First-principles data

* diiron arsenide (Fe2As) (P4/nmm, no. 129): vdW-DF3-opt2 K0 156 GPa [experiment: bulk modulus 168.6 GPa (high-pressure synchrotron X-ray diffraction)]
* V2GeC (P63/mmc): optB88-vdW K0 180 GPa [experiment: bulk modulus 165 GPa (MAX phase)]
* cubic barium zirconate (Pm-3m, no. 221): SCAN K0 161 GPa
* Bi2ZnB2O7 (Pba2): DFT-HSE06 K0 95 GPa
* Re2C (P63/mmc): rev-vdW-DF2 K0 411 GPa [experiment: bulk modulus 405 GPa (powder XRD under compression)]
* CeSn3 (Pm-3m): DFT-PBEsol K0 69 GPa [experiment: bulk modulus 55 GPa]
* siderite (FeCO3) (R-3c): r2SCAN, Reuss's bound, as under hydrostatic pressure K0 120 GPa [experiment: bulk modulus 117 GPa (calcite structure, powder, 300 K, high-pressure XRD)]
* zinc-blende boron phosphide (F-43m, no. 216): rVV10 K0 159 GPa [experiment: bulk modulus 173 GPa]
* C49 zirconium disilicide: revTPSS K0 135 GPa
* barium zinc fluoride (BaZnF4) (Cmc2_1, no. 36): B3LYP K0 59 GPa
* manganese bismuth telluride (Bi2MnTe4) (R-3m, no. 166): vdW-DF3-opt2 K0 35 GPa
* chalcopyrite ZnGeP2 (I-42d): revTPSS K0 80 GPa [experiment: bulk modulus 79 GPa (energy-dispersive x-ray diffraction in a diamond anvil cell)]
* TiFe intermetallic (Pm-3m, no. 221): rVV10 K0 195 GPa
* rutile (titanium dioxide): BLYP K0 195 GPa [experiment: bulk modulus 224 GPa (rutile)]
* perovskite YTiO3 (Pnma): HSE06+D3 K0 203 GPa [experiment: bulk modulus 163 GPa (GdFeO3-type perovskite, isothermal, from high-pressure compression)]
* CsCl-type cesium bromide: DFT-HSE06 K0 13 GPa [experiment: bulk modulus 15.5 GPa (CsCl type)]
* szomolnokite (FeSO4·H2O): r2SCAN, Reuss's bound, as under hydrostatic pressure K0 47 GPa [experiment: bulk modulus 45.2 GPa (high-pressure XRD)]
* hcp zinc: vdW-DF2, Reuss's bound, as under hydrostatic pressure (remark: it relaxed far from the starting structure) K0 19 GPa [experiment: bulk modulus 69.4 GPa (hcp, polycrystal, 293 K)]
* rhodochrosite (manganese carbonate): revPBE, Reuss's bound, as under hydrostatic pressure K0 82 GPa [experiment: bulk modulus 107 GPa]
* lutetium nickel borocarbide (LuNi2B2C) (I4/mmm, no. 139): r2SCANh K0 205 GPa
* PbAlO(BO3) (Pnma): r2SCANh, Reuss's bound, as under hydrostatic pressure K0 81 GPa
* CeCu2Si2 (cerium copper silicide) (I4/mmm, no. 139): DFT-PBE K0 114 GPa [experiment: bulk modulus 125 GPa]
* thiospinel zinc thiochromite: DFT-r2SCAN K0 96 GPa [experiment: bulk modulus 96 GPa (300 K, synchrotron powder XRD in a diamond anvil cell with helium)]
* rhenium tetraboride (ReB4) (P6_3/mmc, no. 194): DFT-PBEsol K0 324 GPa